First-principles data

MoSiC2 [P3m1]
functional: r2SCAN meta-GGA
atomic volume: 11.5 Å^3/atom

KMnVO4 [Pnma]
functional: PBE+U
atomic volume: 14.5 Å^3/atom
experimental value: KMnVO4 (P21/c): volume 14.10 Å³/atom (293 K, diffraction)